Simulation summary

compound  symmetry  case  functional  remark  calculated energy gap [eV]  expt.
Sc2LuAlO6  R3  at the lattice parameters of Ga2LuAlO6  DFT-PBE  -  4.64  -
PbTiO2Se  P4mm  -  DFT-HSE06  -  1.33  -
In3ScO6  R-3  R-3 site ordering, fraction of unlike pairs = 12%  DFT-PBEsol  -  2.08  -
Pt3NiGeSi3  Pm  +1% uniaxial strain along [001]  DFT (LDA)  -  0.00  -
CsLaZr2O6  Amm2  uniaxial strain ε = -3% along [010]  DFT-HSE06  doubtful: the step to a band edge, which was taken from another method's bands, may not hold here  4.67  -
ordered AlP0.6As0.4  I-4m2  -0.75% biaxial strain parallel to (110)  HSEsol  -  1.99  -
4H-silicon carbide  P6_3mc  -2.4% biaxial strain parallel to (0001)  DFT-r2SCAN  -  2.40  unstrained SiC (4H, P63mc): band gap 3.2 eV (298 K)
SnSiO4  P-6m2  on the lattice of GeSiO4  HSE06@PBE  -  6.04  -
LaSc3O6  P3m1  -  DFT-HSE06  -  4.93  -
CsBaClI2  P4/mmm  at the lattice parameters of CsPbClI2  DFT-PBE  -  3.94  -
orthorhombic tridymite (silica)  C222_1  +1.5% strain along [100], no Poisson relaxation  PBE+D3(BJ)  -  5.63  unstrained SiO2 (phase not stated): band gap 9.0 eV (300 K)
Mg2GaAl3O8  Cm  uniaxial strain ε = -0.75% along [010]  PBE0@PBE  -  5.86  -
Au3Ag2Cu2Al2  P3m1  at p = 3 GPa  DFT (LDA)  -  0.00  -
Pb2HfSnO6  I4/m  +1.6% biaxial strain parallel to (100)  DFT-PBEsol  -  2.31  -
ordered InSb0.5As0.5  P-4m2  uniaxial strain ε = +3% along [001]  DFT-HSE06  -  0.00  InSb0.5As0.5 (alloy, zinc blende, F-43m): band gap 0.11 eV (film, 5 K, magneto-infrared transmission)
MgS2  R-3m  -  GW (G0W0@PBE)  -  2.41  -